Computed values

Calculations on a neutral vacant Sr site (13-fold site) in Sr₆AgIn (C2/m) (supercell of 32 atoms) with HSE06 hybrid DFT yield a N(E) within ~0.4 eV of EF of 0.843 states/eV per atom.
Calculations on a 2D sheet of In₂HfSe₃ (P2₁/m) (number of layers: 1) with HSE06 hybrid DFT yield a calculated band-gap energy of 1.02 eV.
Calculations on a neutral vacant Lu site (next to 6 Se) in ordered LuSe₀.₇₅S₀.₂₅ (Pm-3m) (32-atom host supercell, chemical potentials taken from the elemental phases) with r²SCAN+D4 yield a formation energy of -0.63 eV.
With HSE06 hybrid DFT, we obtain for a neutral native P interstitial in In₅GaP₆ (C222) (24-atom host supercell, chemical potentials taken from the elemental phases) (remark: doubtful: it includes the strain energy of another functional's geometry) a formation energy of 3.72 eV.
With r2SCAN meta-GGA, we obtain for Mo on the Fe site in FeSi (Pm-3m) (1-in-16 replacement) a substitutional energy of 1.33 eV.
Calculations on BaZnO₂ (Pnma) with PET-OMAD-S (machine-learned potential) yield a V/N of 16.0 A^3/atom. When BaZnO2 (P3121) is measured, the volume is 16.84 Å³/atom (diffraction).
Calculations on WMo2CrN4 (P-6m2) with GGA-PBEsol yield a N(E) within ~0.2 eV of EF of 0.501 states/eV per atom, an arithmetic mean of the Voigt and Reuss shear moduli of 231.3 GPa, a Hill Young's modulus EH of 576.1 GPa, a single-crystal elastic constant C11 of 657.5 GPa, a single-crystal elastic constant C12 of 216.0 GPa and a single-crystal elastic constant C13 of 211.2 GPa.
Calculations on a neutral S interstitial in Y5S7 (C2/m) (36-atom cell, S-rich) with r2SCAN meta-GGA yield a formation energy of -0.67 eV.